InGaPSb (P3m1, no. 156), pressure: 3 GPa / PBEsol (remark: without LO-TO splitting) / highest Γ-point phonon frequency 349 cm⁻¹
BaPbHf2O6 (P4/mmm, no. 123) / r²SCAN / lattice parameter along the a axis 5.875 angstrom / cell parameter along the c axis 4.156 angstrom / calculated density 9.233 g/cm^3 / average nearest-neighbor distance ⟨dNN⟩ 2.249 angstrom / shortest center-to-vertex distance in the Ba coordination polyhedron 2.937 angstrom / longest Ba–X distance (X = first-shell neighbor) 2.938 angstrom
orthorhombic perovskite LaCrO3, FM ordering / r²SCAN+rVV10 (remark: doubtful: it includes the strain energy of another functional's geometry) / E_form -3.23 eV atom⁻¹; vs observed: LaCrO3 (Pnma): formation enthalpy -1536 kJ/mol, or -3.184 eV/atom (298.15 K, from solid-state cell emf measured at 875-1175 K)
Pb2TiMnO6 (P4/mmm, no. 123), uniaxial ε_[110] = -2.4%, ε⊥ = 0 / LDA / magnetic moment 0.30 μ_B/atom